Simulation summary

Task: estimate the GGA-PBEsol result for the (101) surface plane of tetragonal RbCo2Se2 [I4/mmm] (3.7 Å thin film).
Answer: surface energy 0.62 J/m^2

Q: What does r²SCAN give for Hg substituting for In in RhCu2In [P4/mmm] (1 in 8)?
A: The unit-cell parameter a is 3.803 angstrom, the length of lattice vector c is 3.927 angstrom, the mean dopant-site bond length (CN = 12) is 2.726 angstrom and the volumetric strain based on volume per atom is 0.063 %.

Task: estimate the GGA-PBEsol result for a (11-20) film of LaAuAs (about 9 Å thick (on the ordered crystal's own axes), with Cu for the outermost Au).
Answer: D(E) averaged from about 0.2 eV below to about 0.2 eV above EF 0.854 states/eV per atom

Task: estimate the r²SCAN+D3(BJ) result for ZrSn3S6Se2 [P3m1].
Answer: unit-cell parameter a 3.697 angstrom and length of lattice vector c 24.12 angstrom

Task: estimate the optB88-vdW result for a Hf-on-La substitution in cubic SrLa2O4 [Fd-3m] (1 out of 8) (remark: doubtful: the moment doesn't fit the electron count, so bands are partly filled on this k-mesh).
Answer: total magnetic moment per cell 0.888 Bohr magnetons and maximum local spin moment 0.061 Bohr magnetons

Q: What does GGA-PBEsol give for Cd substituting for Sn (4-fold site) in Ba2Pd4Sn3Bi [P-4m2] (1 in 9)?
A: The ΔE_sub is 0.54 eV.

Q: What does MACE-MPA-0 (machine-learned potential) give for a Sb-on-S substitution in monoclinic Ag2Al2STe3 [C2] (1 out of 6)?
A: The ΔE_sub is 1.72 eV.

Task: estimate the HSE03 result for a (11-20)-oriented film of Mg2PbS3 (thickness: approx. 8 Å, indexing: ordered cell, substitution: Hg for outermost Pb).
Answer: computed direct band gap 1.459 eV

Q: What does SCAN give for orthorhombic HfSb3 [Cmcm]?
A: The D(E) averaged from about 0.4 eV below to about 0.4 eV above EF is 0.387 states/eV per atom.

Task: estimate the SG4 result for the (110) surface plane of monoclinic Mg3Y4Ru2 [P2/m] (6.8 Å thin film) (remark: doubtful: it includes the strain energy of another functional's geometry).
Answer: surface energy 1.22 J/m^2

Q: What does r²SCAN give for the (110) surface of Ba3Pd2Ge4 [C2/m] (4.0 Å film)?
A: The surface energy is 0.69 J/m^2.

Q: What does r²SCAN give for a neutral Te-site vacancy in tetragonal Ag3GaTe4 [I-42m] (32-atom simulation cell)?
A: The D(E) averaged from about 0.4 eV below to about 0.4 eV above EF is 0.532 states/eV per atom.

Task: estimate the optB88-vdW result for a neutral S vacancy (next to 3 Hf) in HfSnS2Te2 [P3m1] (24-atom cell).
Answer: D(E) averaged from about 0.4 eV below to about 0.4 eV above EF 0.518 states/eV per atom

Q: What does HSE give for a Sb-on-Cr substitution in tetragonal Nb6MoCr [I4/mmm] (1 out of 4)?
A: The ΔE_sub is -1.80 eV.

Q: What does WC give for a neutral Pt vacancy in ScRhPt2 [P4/mmm] (32-atom cell)?
A: The D(E) averaged from about 0.4 eV below to about 0.4 eV above EF is 0.839 states/eV per atom.

Q: What does HSE give for a vanadium-on-Nb substitution in monoclinic GdNbO4 (1 out of 4)?
A: The computed width of the largest electronic gap close to EF is 4.749 eV, the computed electronic gap between occupied and empty levels is 4.749 eV, the total magnetic moment per cell is 28 Bohr magnetons and the maximum local spin moment is 6.949 Bohr magnetons.
In the lab, undoped GdNbO4 (monoclinic fergusonite, C2/c) shows a band gap of 4.93 eV (powder, UV-vis diffuse reflectance).